- SiGe (P-6m2), As<sub>Ge</sub> (site 1 of 3), 1 out of 24: optB88-vdW (remark: doubtful: the moment doesn't fit the electron count, so bands are partly filled on this k-mesh) total spin magnetic moment of the cell 0.557 Bohr magnetons, maximum local spin moment 0.021 Bohr magnetons
- SnCo<sub>2</sub>Mn (Fm-3m): PBEsol volume per atom 12.8 Å3/atom [experiment: volume 13.57 Å³/atom (diffraction)]
- InZnNO (100) (Pca2<sub>1</sub>), slab thickness = 8.8 Å: HSE06 calculated bandgap energy 1.51 eV
- YLu2AlN (P4/mmm): PBEsol calculated bandgap energy 0.00 eV